{"formula": "Pb₃CGe₂", "sg": "I4̄m2, #119", "xc": "DFT-LDA", "volume [Å³ per atom]": 26.7}
{"formula": "NiCu₃", "sg": "Fm3̄m, #225", "xc": "r2SCAN meta-GGA", "volume [Å³ per atom]": 11.2}
{"formula": "YTaO4", "sg": "Cmmm", "measured": "YTaO4 (M' monoclinic, P2/c): formation enthalpy = -3.571 eV/atom (powder, 298 K, oxide melt solution calorimetry with literature oxide enthalpies)", "xc": "SevenNet-0 (machine-learned potential)", "formation enthalpy [eV atom⁻¹]": -3.18}
{"formula": "ordered Sn₀.₅Si₀.₅O₂", "sg": "Pmma, #51", "xc": "r2SCAN meta-GGA", "volume [Å³ per atom]": 22.1}
{"formula": "Y3Al2InN6", "sg": "P31m", "xc": "DFT (PBEsol)", "direction-averaged hole mass mh (harmonic mean) [m₀]": 2.114, "shear modulus (VRH average) [GPa]": 43.85, "VRH-averaged elastic modulus E [GPa]": 118.6, "stiffness matrix element C11 [GPa]": 200.8, "stiffness matrix element C12 [GPa]": 98.59}
{"formula": "Bi5SbSeTe8", "case": "sheet, +1.5% uniaxial strain along a shortest lattice vector, other dimensions held", "xc": "DFT (PBEsol)", "energy relative to the unstrained structure [meV atom⁻¹]": 1.284, "2D uniaxial stress σ (positive in tension) [N/m]": 0.852}
{"formula": "CuAu-ordered GaAs₀.₅P₀.₅", "sg": "P4̄m2, #115", "case": "+3% biaxial (001) strain at constant perpendicular cell length", "measured": "GaAs0.5P0.5 (alloy, F-43m): smallest direct gap = 2.04 eV (polycrystal, 1e+17 carriers per cm³, 300 K, electroreflectance)", "xc": "PBE0@PBE", "calculated Eg (direct) [eV]": 1.623}
{"formula": "NaMnO2", "sg": "C2/m", "case": "on the lattice of NaNiO2", "xc": "DFT (PBEsol)", "magnetization M [μB per atom]": 1.00}
{"formula": "Mn₂NiZn", "sg": "P4/mmm, #123", "case": "uniaxial strain ε = +2% along [100]", "xc": "DFT (PBE)", "density of states within about 0.2 eV of the Fermi energy [states/eV per atom]": 0.714, "average electron speed at the Fermi level [10⁵ m/s]": 3.386, "spin polarization ratio near the Fermi energy [%]": -44.62, "max. atomic spin moment ms [Bohr magnetons]": 3.402, "energy relative to the unstrained structure [meV atom⁻¹]": 0.307, "axial stress under uniaxial loading (tensile positive) [GPa]": 0.498}
{"formula": "InGaAl₂N₄", "sg": "P4̄2m, #111", "case": "uniaxial strain ε = -0.8% along [001]", "xc": "DFT (PBEsol)", "volume [Å³ per atom]": 11.8}
{"formula": "ordered Mo₀.₇₅W₀.₂₅Te₂", "sg": "Imm2, #44", "case": "(010) plane strained biaxially by -2%", "xc": "rev-vdW-DF2", "calculated band gap Eg [eV]": 0.66}
{"formula": "ScGe₂SbTe₅", "sg": "P3m1, #156", "xc": "DFT (PBE)", "direction-averaged hole mass mh (harmonic mean) [m₀]": 0.125}
{"formula": "Ga₄AlAs₃Sb₂", "sg": "Cm, #8", "case": "(001) plane strained biaxially by -0.8%", "xc": "DFT (PBE)", "energy relative to the unstrained structure [meV atom⁻¹]": 1.224, "mean biaxial stress (tension positive) [GPa]": -0.874}
{"formula": "WS2", "case": "sheet, +2% biaxial strain in its plane", "xc": "DFT (PBEsol)", "mean nearest-neighbour distance [Å]": 2.417, "height difference Δz between the highest and lowest atoms [Å]": 3.441, "shortest center-to-vertex distance in the W coordination polyhedron [Å]": 2.392, "maximum first-shell W–neighbour separation r_max [Å]": 2.787}
{"formula": "TiNbGe₂Si₂", "sg": "C2, #5", "case": "(100) plane strained biaxially by +1.6%", "xc": "DFT (PBE)", "density of states within about 0.2 eV of the Fermi energy [states/eV per atom]": 0.317, "energy relative to the unstrained structure [meV atom⁻¹]": 7.476, "mean biaxial stress (tension positive) [GPa]": 4.837}
{"formula": "CsCl-type YZn", "measured": "C11 = 99.7 GPa (single crystal, single-crystal measurement), C12 = 46.5 GPa (single crystal, single-crystal measurement)", "xc": "DFT (PBEsol)", "density of states within about 0.2 eV of the Fermi energy [states/eV per atom]": 1.161, "average electron speed at the Fermi level [10⁵ m/s]": 2.862, "shear modulus (VRH average) [GPa]": 34.41, "VRH-averaged elastic modulus E [GPa]": 87.91, "stiffness matrix element C11 [GPa]": 94.86, "stiffness matrix element C12 [GPa]": 51.28}
{"formula": "YGaO₃", "sg": "R3̄c, #167", "xc": "LAK", "calculated band gap Eg [eV]": 4.77}
{"formula": "PtPdSi₂", "sg": "P2₁/m, #11", "case": "(010) plane strained biaxially by -3%", "xc": "DFT (PBEsol)", "volume [Å³ per atom]": 14.4}
{"formula": "YGaAl2N4", "sg": "C2/m", "case": "-1% uniaxial strain along [100]", "xc": "DFT (PBEsol)", "electron effective mass m* [m₀]": 0.44}
{"formula": "half-Heusler CuCdSb", "xc": "LDA (VWN)", "density of states within about 0.2 eV of the Fermi energy [states/eV per atom]": 0.316, "average electron speed at the Fermi level [10⁵ m/s]": 8.802}
{"formula": "PtS", "sg": "P42/mmc", "case": "+1% biaxial strain in the (100) plane", "xc": "DFT (PBEsol)", "remark": "without LO-TO splitting", "top zone-centre optical mode [cm⁻¹]": 463}
{"formula": "LiBPbO4", "sg": "I-4", "xc": "SevenNet-0 (machine-learned potential)", "bulk modulus [GPa]": 56}
{"formula": "GeSiN₂O", "sg": "P2₁, #4", "case": "(100) plane strained biaxially by +1.5%", "xc": "GW (G0W0 from PBE)", "calculated band gap Eg [eV]": 5.49}
{"formula": "AlBN2", "sg": "Pmm2", "xc": "TPSS", "direction-averaged hole mass mh (harmonic mean) [m₀]": 1.653}
{"formula": "ordered WS₁.₂₅Se₀.₇₅", "sg": "P1, #1", "xc": "LAK", "calculated Eg (direct) [eV]": 1.332}
{"formula": "Sn₂ZrTiO₆", "sg": "P4/mmm, #123", "xc": "SevenNet-l3i5 (machine-learned potential)", "remark": "without LO-TO splitting", "top zone-centre optical mode [cm⁻¹]": 756}
{"formula": "Co₃In₂", "sg": "R3̄m, #166", "xc": "PET-OMat-S (machine-learned potential)", "volume [Å³ per atom]": 15.5}
{"formula": "AlCu", "sg": "P-6m2", "xc": "DFT (PBEsol)", "remark": "without LO-TO splitting", "top zone-centre optical mode [cm⁻¹]": 335}
{"formula": "Cd₃Sn₂MgO₆", "sg": "P4mm, #99", "xc": "rVV10", "volume [Å³ per atom]": 16.8}
{"formula": "Pb₂ZnF₆", "sg": "I4/mmm, #139", "xc": "DFT-LDA", "calculated band gap Eg [eV]": 3.38}
{"formula": "Ba₂LaIrO₆", "sg": "Fm3̄m, #225", "xc": "LAK", "magnetization M [μB per atom]": 0.20}
{"formula": "La2CoAlO6", "sg": "P4/mmm", "case": "+2% biaxial strain in the (100) plane", "xc": "DFT (PBE)", "energy relative to the unstrained structure [meV atom⁻¹]": 10.15, "mean biaxial stress (tension positive) [GPa]": 7.230}